{"formula": "antiperovskite Ti3InN", "xc": "HSE06 hybrid DFT", "volume [Å³ per atom]": 14.4}
{"formula": "hexagonal strontium monosulfide", "sg": "P63/mmc", "lab value": "SrS (phase not stated): smallest direct gap 4.83 eV (2 K, at X)", "xc": "RS-DDH", "theoretical smallest direct gap [eV]": 4.369}
{"formula": "tetragonal Y3PdLi2", "sg": "P4/mmm", "xc": "BEEF-vdW", "density of states within about 0.4 eV of the Fermi level [states/eV per atom]": 1.011}
{"formula": "cubic BaSrAuSb", "sg": "F-43m", "xc": "r2SCAN meta-GGA", "mean electron effective mass [electron masses]": 0.18}
{"formula": "MgCd2Sc6In3", "sg": "C2/m", "xc": "HSE06 hybrid DFT", "theoretical band gap [eV]": 0.00}
{"formula": "MoVC2", "sg": "P63/mmc", "xc": "r2SCAN meta-GGA", "formation energy [eV per atom]": -0.26}
{"formula": "cubic Ca2ScNbO6", "sg": "Fm-3m", "xc": "HSE06 hybrid DFT", "lowest optical phonon at the zone centre (negative if imaginary) [cm⁻¹]": -227.3}
{"formula": "tetragonal ordered Sr0.5Ba0.5TiN2", "sg": "P4mm", "xc": "DD-RSH-CAM", "theoretical smallest direct gap [eV]": 2.198}
{"formula": "rhombohedral calcium monosulfide", "sg": "R3m", "lab value": "CaS (Fm-3m): highest zone-centre phonon 229 cm⁻¹ (single crystal, infrared reflection)", "xc": "DFT (PBEsol)", "remark": "without LO-TO splitting", "highest zone-center phonon frequency [cm⁻¹]": 291}
{"formula": "orthorhombic Nb5Ni", "sg": "Cmmm", "xc": "HSE06 hybrid DFT", "bulk modulus [GPa]": 187}
{"formula": "K6Cu2IBr3", "sg": "C2", "xc": "r2SCAN+D4", "theoretical band gap [eV]": 2.53}
{"formula": "orthorhombic HfAuNiCu", "sg": "Pmmm", "xc": "r2SCAN+rVV10", "formation energy [eV per atom]": -0.16}
{"formula": "orthorhombic Ba2Ag2S3O", "sg": "Fmmm", "xc": "DFT (PBEsol)", "transverse speed of sound in a polycrystal [km/s]": 2.287, "elastic Debye temperature [K]": 266.8}
{"formula": "orthorhombic Cr3Fe3Ir2N2", "sg": "Fmmm", "xc": "HSE06 hybrid DFT", "density of states within about 0.4 eV of the Fermi level [states/eV per atom]": 0.406, "spin polarisation near the Fermi level [%]": -4.17, "largest spin moment on one atom [μB]": 3.452}
{"formula": "monoclinic ordered InP0.6As0.2Sb0.2", "sg": "Cm", "case": "(001) in-plane biaxial strain of +0.75%", "xc": "r2SCAN meta-GGA", "longest distance from In to its first shell of neighbours [Å]": 2.810, "strain normal to the (001) plane [%]": -0.673}
{"formula": "orthorhombic dimagnesium silicate", "sg": "Cmc21", "case": "at 15 GPa", "lab value": "Mg2SiO4 (forsterite, Pnma) at ambient pressure: optical gap 7.5 eV (single crystal, onset of absorption, possibly excitonic, band gap may be higher, optical transmission)", "xc": "r2SCAN meta-GGA", "theoretical band gap [eV]": 6.50}
{"formula": "Ni5Au", "sg": "P4/mmm", "xc": "r2SCAN meta-GGA", "lowest optical phonon at the zone centre (negative if imaginary) [cm⁻¹]": 74.16}
{"formula": "2H-SnS2", "sg": "P-3m1", "case": "+0.8% biaxial strain in the (10-10) plane", "lab value": "unstrained SnS2 (berndtite, P-3m1): band gap 2.1 eV", "xc": "HSE06+D3", "theoretical band gap [eV]": 2.46}
{"formula": "Mg2SSe", "sg": "R-3m", "case": "-0.5% biaxial strain in the (0001) plane", "xc": "DFT (PBEsol)", "theoretical smallest direct gap [eV]": 2.713}
{"formula": "V5FeRu2", "sg": "Cmmm", "xc": "PET-OMat-S (machine-learned potential)", "volume [Å³ per atom]": 13.1}
{"formula": "Sr2KTl3O4", "sg": "Cm", "xc": "rVV10", "volume [Å³ per atom]": 21.3}
{"formula": "1T-vanadium(IV) telluride", "case": "(0001) in-plane biaxial strain of -1.5%", "xc": "r2SCAN+D3(BJ)", "net magnetic moment [μB per atom]": 0.43}
{"formula": "trigonal TaTi3C2", "sg": "P-3m1", "xc": "GAM", "theoretical band gap [eV]": 0.00}
{"formula": "rhombohedral ordered AlP0.2As0.8", "sg": "R3m", "xc": "PET-OMAD-S+D3(BJ) (machine-learned potential)", "shear modulus (Hill average) [GPa]": 37.26, "Young's modulus (Hill average) [GPa]": 96.01, "elastic constant C11 [GPa]": 133.8, "elastic constant C12 [GPa]": 51.21, "elastic constant C13 [GPa]": 42.04, "elastic constant C33 [GPa]": 141.8}
{"formula": "CsMgAgSe2", "sg": "Cmme", "xc": "mBJ", "remark": "doubtful", "hole mass (harmonic mean over directions) [m_e]": 0.987}
{"formula": "triclinic CsRbHOCl", "sg": "P1", "case": "(001) in-plane biaxial strain of -0.75%", "xc": "DFT (PBEsol)", "remark": "without LO-TO splitting", "highest zone-center phonon frequency [cm⁻¹]": 3641}
{"formula": "orthorhombic ZnPb2Sn2Te5", "sg": "Imm2", "xc": "r2SCAN meta-GGA", "volume [Å³ per atom]": 32.0}
{"formula": "tetragonal AcAgOSe", "sg": "P4/nmm", "case": "(110) in-plane biaxial strain of +0.5%", "xc": "r2SCAN meta-GGA", "remark": "without LO-TO splitting", "highest zone-center phonon frequency [cm⁻¹]": 424}
{"formula": "tetragonal caesium tetrachlorozincate", "sg": "I4/mmm", "xc": "PBEsol+D3", "elastic constant C33 [GPa]": 41.65, "elastic constant C44 [GPa]": 3.64, "Poisson's ratio (Hill average)": 0.333, "longitudinal speed of sound in a polycrystal [km/s]": 3.036, "transverse speed of sound in a polycrystal [km/s]": 1.518, "elastic Debye temperature [K]": 163.7}
{"formula": "orthorhombic ordered CsLaZn0.5Cd0.5S3", "sg": "Amm2", "xc": "ωB97X", "theoretical band gap [eV]": 8.50}
{"formula": "rhombohedral In5AlP6", "sg": "R3", "xc": "DFT (PBEsol)", "lowest optical phonon at the zone centre (negative if imaginary) [cm⁻¹]": 53.34}
{"formula": "tetragonal Cs2GeF2Cl4", "sg": "I4/mmm", "case": "+3% biaxial strain in (001), no Poisson relaxation", "xc": "DD-PBE0", "theoretical smallest direct gap [eV]": 7.048}